DFT results

- Ca2CdMn2O7 [Cmcm]: DFT-r2SCAN magnetic moment per atom 0.50 μB per atom
- HfO8Sn3 [P-4m2]: HSE06+D3(BJ)-ATM computed lowest direct bandgap 2.659 eV
- C2Hf3 [P6_3/mmc]: DFT (LDA) (remark: doubtful: it includes the strain energy of another functional's geometry) formation energy -0.79 eV/atom
- α-CTa2 [P-3m1]: DFT-r2SCAN (remark: without LO-TO splitting) ω_max(Γ) 652 1/cm
- As2LaRh2 [P4/nmm]: PET-OMAD-S (machine-learned potential) volume 18.3 A^3/atom
- TiNbCo6 [P4/mmm]: PW91 electronic DOS in a window of about ±0.2 eV centered on the Fermi energy 1.028 states/eV per atom
- LaMn2Si2 [I4/mmm]: MS2 electronic DOS in a window of about ±0.2 eV centered on the Fermi energy 0.568 states/eV per atom, near-EF spin polarization -36.51 %, maximum local spin moment 2.146 μ_B; vs expt.: ordered moment = 2.4 μB (for Mn, 2 K, neutron diffraction)
- MgO2Sn [P4/nmm]: r2SCAN+D3(BJ) volume 14.3 A^3/atom
- Hf2ZrMoN4 [P3m1]: TPSS electronic DOS in a window of about ±0.4 eV centered on the Fermi energy 0.398 states/eV per atom
- HfZr2TiSe8 [I-42m]: DFT-HSE06 (remark: doubtful: the step to a band edge, which was taken from another method's bands, may not hold here) computed band gap 1.03 eV
- N6V5W [C2/m]: MACE-MPA-0 (machine-learned potential) volume 9.1 A^3/atom
- GaSbSe2Te, 2D form, +4.5% biaxial strain in its plane: PET-MAD-S 1.6 (machine-learned potential) wavenumber of the lowest-lying optical phonon at the Brillouin zone centre (negative if imaginary) -34.50 1/cm
- B2NP [P-6m2]: PET-MAD-S 1.6+D3(BJ) (machine-learned potential) bulk modulus 103 GPa
- Ag3AsS3 [R3c], -3% uniaxial strain along [0001]: DFT-PBEsol conduction-band effective mass 0.46 m_e
- CoCr6Mo [P-6m2]: MACE-MPA-0 (machine-learned potential) volume 12.2 A^3/atom
- MoN3W2 [P3m1], -1% biaxial strain in the (0001) plane: DFT-PBE electronic DOS in a window of about ±0.4 eV centered on the Fermi energy 0.680 states/eV per atom, mean in-plane stress σ∥ (positive = tensile) -4.306 GPa